Simulation summary

| Compound | Symmetry | System | Theory | Mean atomic volume [Å^3/atom] | experiment |
|---|---|---|---|---|---|
| NbV₂C | Cmcm, orthorhombic | - | vdW-DF3-opt1 | 11.7 | - |
| MoNi3 | P63/mmc | - | r²SCAN+rVV10 | 11.5 | MoNi3 (Pmmn): volume = 11.90 Å³/atom (diffraction) |
| bismuth oxytelluride | I4/mmm, tetragonal | +1% uniaxial strain along [001] | PBEsol | 20.0 | - |
| ZrTaAg | P4/nmm, tetragonal | - | TM | 18.9 | - |
| RuPtRhAl₃ | Amm2, orthorhombic | - | PBEsol | 14.0 | - |
| BaSrPtZn | R3m, rhombohedral | - | LDA | 31.8 | - |
| K₂PdO₂ | Immm, orthorhombic | - | HSE06 | 16.3 | - |
| Fe2Ga | I4/mcm | - | SOGGA | 12.4 | - |
| Ti₂Ni | I4/mmm, tetragonal | - | LDA | 13.6 | Ti2Ni (Fd-3m): volume = 14.94 Å³/atom (diffraction) |
| ordered CdS₀.₇₅Te₀.₂₅ | Cm, monoclinic | -1.5% uniaxial strain along [100] | PET-OMAD-S (machine-learned potential) | 26.8 | - |
| CuGeSiP₃ | Cm, monoclinic | - | PBEsol | 18.3 | - |
| SrNbIr₂Al | I-4m2, tetragonal | - | LAK | 20.6 | - |